## Ag1 Au1 Sn8 (space group C222, no. 21)
LAK results
remark: doubtful: it includes the strain energy of another functional's geometry
formation energy: 0.31 eV/atom

## Cd3 Mg1 Se4 (space group R-3m, no. 166)
PBEsol results
volume: 21.8 Å³/atom

## Al1 Ga2 In1 O6 (space group Cm, no. 8)
PBEsol results
mean electron effective mass: 0.24 m_e

## Ge7Si (space group Amm2)
GFN1-xTB (tight binding) results
lowest optical phonon at the zone centre (negative if imaginary): 48.78 cm⁻¹

## Li2 Nb1 O6 Ta1 (space group R3, no. 146), biaxial ε∥ = +4.5%, (0001) plane
PBE results
lattice constant a: 5.486 Å
lattice constant c: 14.38 Å
density: 5.100 g/cm³
mean distance to the nearest neighbour: 1.997 Å
shortest distance from Ta to its first shell of neighbours: 1.931 Å
longest distance from Ta to its first shell of neighbours: 2.153 Å

## F1 Rb1, nanosheet, at the lattice parameters of CsF
WC results
ionization energy: 5.74 eV

## rock-salt PbTe
GFN1-xTB (tight binding) results
volume: 30.2 Å³/atom
measured: volume = 33.90 Å³/atom (diffraction)

## magnetite (Fe3O4), biaxial ε∥ = -1.2%, (001) plane
PBE results
remark: not the ground state
net magnetic moment: 1.90 μB/atom
measured: unstrained Fe3O4 (Fd-3m): saturation moment per atom = 0.6 μB (0 K)

## Al1 La1 Li2 (space group Fm-3m, no. 225)
PBE results
remark: doubtful
mean Fermi velocity: 3.615 10⁵ m/s

## S3 W1 (space group P4/nmm, no. 129)
revPBE results
remark: doubtful: it includes the strain energy of another functional's geometry
energy relative to the P6/mmm structure: -62.23 meV/atom

## Cu4 Fe3 Mn1 O8 (space group R-3m, no. 166)
PBE+U results
lattice constant a: 3.089 Å
lattice constant c: 69.05 Å

## Lu1 Nb1 O4 (space group P-4m2, no. 115), at the lattice parameters of ScNbO4
PBEsol results
remark: doubtful
hole mass (harmonic mean over directions): 1.528 m_e

## Ge1 Si3 (space group Cm, no. 8), +1% uniaxial strain parallel to [100]
GFN1-xTB (tight binding) results
calculated smallest direct gap: 0.589 eV

## Bi1 Fe1 O3 (space group R3c, no. 161), biaxial ε∥ = +1%, (0001) plane
PBEsol results
remark: not the ground state
volume: 11.6 Å³/atom
measured: unstrained Bi1 Fe1 O3 (R3c): volume = 12.46 Å³/atom (298 K, diffraction)

## Fe2 La1 O6 Pb1 (space group R32, no. 155)
PBE results
density of states within about 0.2 eV of the Fermi level: 0.338 states/eV per atom
spin polarisation near the Fermi level: -46.29 %
largest spin moment on one atom: 2.975 μB

## Br2 Cu1 Li1 (space group Pmn2_1, no. 31)
PBE results
calculated smallest direct gap: 1.512 eV

## B4 C4 Sr1 Zr1 (space group P4/m, no. 83)
PET-OMAD-S (machine-learned potential) results
lowest optical phonon at the zone centre (negative if imaginary): 142.1 cm⁻¹

## Re1 S3 Se1 W1 (space group P3m1, no. 156)
PBE+D3(BJ) results
density of states within about 0.2 eV of the Fermi level: 0.473 states/eV per atom
spin polarisation near the Fermi level: 16.21 %
largest spin moment on one atom: 0.428 μB

## Al1 B3 P4 (space group Imm2, no. 44)
PBE+D3(BJ) results
density: 2.264 g/cm³
mean distance to the nearest neighbour: 1.910 Å
lattice constant a: 3.336 Å
lattice constant b: 13.49 Å
lattice constant c: 5.975 Å
mean distance from the P site to its first shell of neighbours: 1.911 Å

## Ge1 Sb1 Sc1 Te4, nanosheet
PBEsol results
remark: doubtful
electron affinity: 4.72 eV

## Fe1 Se1 (space group P4/nmm, no. 129), -1.5% uniaxial strain parallel to [110]
optB88-vdW results
remark: doubtful; without LO-TO splitting
highest zone-center phonon frequency: 355 cm-1

## Fe2Co3Ni3 (space group P-4m2), +0.5% biaxial strain in the (001) plane
MEAM (force field) results
energy relative to the unstrained cell: 0.454 meV/atom
mean in-plane stress, positive in tension: 1.275 GPa

## Ge1 N2 Zn1 (space group R-3m, no. 166)
LDA results
volume: 9.2 Å³/atom
measured: Ge1 N2 Zn1 (Pna21): volume = 11.40 Å³/atom (diffraction)

## L10 GaMn (space group P4/mmm, no. 123)
r2SCAN+rVV10 results
remark: not the ground state; doubtful: it relaxed to a cell whose proportions differ from the given one's by over 8%
formation energy: -0.13 eV/atom